First-principles data

With DFT-PBEsol, we obtain for ZrTiV4Si12 (#3) an E_form of -0.6 eV atom⁻¹.
Calculations on BeBrCl (#46) (+2% uniaxial strain along [001]) with DFT (LDA) yield a calculated Eg (direct) of 5.502 eV.
Calculations on TaW2B6 (P6/mmm) with DFT (LDA) yield a calculated bandgap of 0.0 eV.
With vdW-DF-cx, we obtain for BaSrTi2O6 (Pmm2) (+2.25% uniaxial strain along [100], other dimensions held) an elastic strain energy of 5.849 meV per atom and a uniaxial stress (tension positive) of 6.498 GPa.
Calculations on a two-dimensional crystal of WSSe (+1% uniaxial strain in its plane, at right angles to a shortest lattice vector) with DFT-PBEsol yield a harmonic mean of the directional hole effective masses of 0.421 m₀, an elastic strain energy of 1.153 meV per atom and a uniaxial stress (tension positive) of 1.301 N/m.
With DFT-r2SCAN, we obtain for MoTiC2 (P3m1) a cell volume per atom of 12 Å³/atom.
Calculations on In2GeSnO7 (#8) with MACE-MPA-0 (machine-learned potential) yield a cell volume per atom of 14 Å³/atom.
Calculations on low quartz (SiO2) (-1.5% biaxial strain in the (11-20) plane) with non-SCC DFTB (tight binding) yield an elastic strain energy of 1.312 meV per atom and an average in-plane stress (σxx + σyy)/2 (tensile > 0) of -1.145 GPa.
Calculations on bcc Fe (#229) (-2.4% uniaxial strain along [001]) with CHGNet 0.3.0 (machine-learned potential) yield a cell volume per atom of 12 Å³/atom. Experiment gives unstrained Fe (Im-3m) a volume of 11.64 Å³/atom (10 K, diffraction).
Calculations on TaW3Si8 (#12) (+3% uniaxial strain along [100]) with PET-MAD-S 1.6 (machine-learned potential) yield an elastic strain energy of 15.09 meV per atom and a uniaxial stress (tension positive) of 11.89 GPa.
With SevenNet-l3i5 (machine-learned potential), we obtain for HfNb5Ti4Si6 (#38) (remark: without LO-TO splitting) a highest Γ-point phonon frequency of 390 cm^-1.
With PET-OMat-S+D3(BJ) (machine-learned potential), we obtain for SrMgSe2 (#166) (+1.5% biaxial strain in the (0001) plane, other dimensions held) a min. optical phonon freq. at Γ (imag. as negative) of 113.0 cm^-1.
With PET-MAD-S 1.6 (machine-learned potential), we obtain for ordered PdSe0.5Te0.5 (#187) (-1% biaxial strain in the (0001) plane) a min. optical phonon freq. at Γ (imag. as negative) of 77.64 cm^-1.
Calculations on face-centered cubic Pt with DFT-r2SCAN yield a cell volume per atom of 15 Å³/atom. When it is measured, the volume is 15.08 Å³/atom (diffraction).
Calculations on SrEuCuO4 (#107) with DFT-r2SCAN yield a cell volume per atom of 13 Å³/atom.
With LDA+SOC, we obtain for tetragonal LiInO2 (+2.4% biaxial strain in the (001) plane) (remark: doubtful) a harmonic mean of the directional hole effective masses of 1.343 m₀.
With DFT (LDA), we obtain for Zn3S2Se (#119) (-1% biaxial strain in the (001) plane) a cell volume per atom of 20 Å³/atom.
With DFT-PBE, we obtain for rock salt SnSe (#225) (-0.8% biaxial strain in the (001) plane) an elastic strain energy of 1.579 meV per atom and an average in-plane stress (σxx + σyy)/2 (tensile > 0) of -1.130 GPa.
With PET-OMAD-S (machine-learned potential), we obtain for HfZrO4 (P-4m2) (-1% uniaxial strain along [100]) an elastic strain energy of 0.848 meV per atom and a uniaxial stress (tension positive) of -2.476 GPa.
With DFT-r2SCAN, we obtain for LiAgAu2Cl8 (#2) a calculated bandgap of 0.8 eV.
With DFT-PBE, we obtain for a two-dimensional crystal of Cu2MnBr6 (on the lattice of Cu2ReBr6) an E_vac − E_CBM of 5.9 eV.
With DFT-PBE, we obtain for Na2TaNbO6 (P4/m) a volumetric mass density of 5.642 g/cm³, a mean nearest-neighbor separation of 2.103 Å, a cell length a of 5.542 Å, a c of 3.985 Å and a mean distance between the sodium site and the 4 closest atoms of 2.548 Å.
With DFT-PBE, we obtain for rock salt LiCl (#225) (-1% uniaxial strain along [111]) a min. optical phonon freq. at Γ (imag. as negative) of 181.3 cm^-1.
Calculations on GdAu3Al7 (#167) with DFT-PBE yield a volumetric mass density of 7.727 g/cm³, a mean nearest-neighbor separation of 2.658 Å, a cell length a of 8.121 Å, a c of 21.15 Å and a mean distance between the gadolinium site and the 18 closest atoms of 3.324 Å. Experiment gives it a = 8.038, c = 20.947 Å (diffraction).
Calculations on In3PAs2 (#25) with DFT-r2SCAN yield a harmonic mean of the directional hole effective masses of 0.077 m₀.
With PBE+D3(BJ), we obtain for Ga2TeSe (P-3m1) (+1.5% uniaxial strain along [1-100]) an elastic strain energy of 1.280 meV per atom and a uniaxial stress (tension positive) of 1.077 GPa.
With DFT-PBE, we obtain for NiAs-type BaO (+0.5% biaxial strain in the (0001) plane) an elastic strain energy of 0.372 meV per atom and an average in-plane stress (σxx + σyy)/2 (tensile > 0) of 0.765 GPa.
Calculations on Sb2WO6 (Aea2) (-3% biaxial strain in the (001) plane, other dimensions held) with DFT (LDA) (remark: doubtful) yield an elastic strain energy of 19.94 meV per atom.
With LDA+SOC, we obtain for ordered W0.5Mo0.5Te2 (#187) a harmonic mean of the directional hole effective masses of 0.400 m₀.
Calculations on InGaAl2O6 (#146) (+1.5% uniaxial strain along [11-20]) with DFT-PBEsol yield an elastic strain energy of 1.964 meV per atom and a uniaxial stress (tension positive) of 4.550 GPa.
With rev-vdW-DF2, we obtain for TiMoTe4 (#12) (+2% uniaxial strain along [010]) a cell volume per atom of 26 Å³/atom.
With WC, we obtain for SnN (#225) a calculated bandgap of 0.0 eV.